monoclinic Al3GaNPAs2 [Cm] by r2SCAN → a-axis lattice constant 7.510 Å, lattice parameter b 7.499 Å, unit-cell edge length c 6.448 Å, D_calc 3.883 g/cc, average nearest-neighbor distance 2.132 Å, angle β between the conventional lattice vectors a and c 125.5 deg
monoclinic GaAlO3 [P2/m] by PBEsol → theoretical direct band gap 2.348 eV [experiment: GaAlO3 (alloy, R-3c): band gap = 6.45 eV (film, XPS energy-loss onset)]
tetragonal La4Ag3Au [P4/mmm] by HSE06 → N(E) within ~0.2 eV of E_F 0.596 states/eV per atom
trigonal Ir3AgCu2 [P3m1], in the Co3AgCu2 lattice by r2SCAN → N(E) within ~0.2 eV of E_F 0.667 states/eV per atom
monoclinic LaRuPbSi [P2_1/m] by PBEsol → cell volume per atom 21.9 Å3/atom
orthorhombic CuSbTe2 [Amm2] by mBEEF → N(E) within ~0.2 eV of E_F 0.399 states/eV per atom, mean carrier speed at the Fermi energy 7.544 10⁵ m/s
LaScAl2O6 [P-3m1] by G0W0+BSE (remark: doubtful) → binding energy E_b of the lowest-energy direct exciton 0.640 eV
hexagonal SrPdCu4 [P-6m2], biaxially strained by +1.5% in the (0001) plane by rSCAN (remark: doubtful: the k-mesh, or the interpolation on it, may be too coarse) → N(E) within ~0.2 eV of E_F 0.291 states/eV per atom
cubic Ni2AuIn [Pm-3m] by PET-OMat-S (machine-learned potential) → cell volume per atom 14.8 Å3/atom
orthorhombic Zn7Cu [Fmmm], biaxially strained by -1.5% in the (010) plane by SevenNet-l3i5 (machine-learned potential) → E_strain 1.523 meV atom⁻¹, mean biaxial stress (tension positive) -1.161 GPa
La3LuBiSb3 [Amm2] by HSE06 (remark: doubtful: it includes the strain energy of another functional's geometry) → enthalpy of formation -1.38 eV/atom
AgTiTe2 [Cm] by MACE-MPA-0 (machine-learned potential) → C44 14.23 GPa, largest normal-mode wavenumber at the simulation cell's Brillouin-zone center 214.0 cm⁻¹, VRH Poisson's ratio 0.360, speed of sound (longitudinal, polycrystalline) 3.248 km s⁻¹, shear sound speed (polycrystalline) 1.520 km s⁻¹, Debye temperature Θ_D from the average sound velocity 170.6 K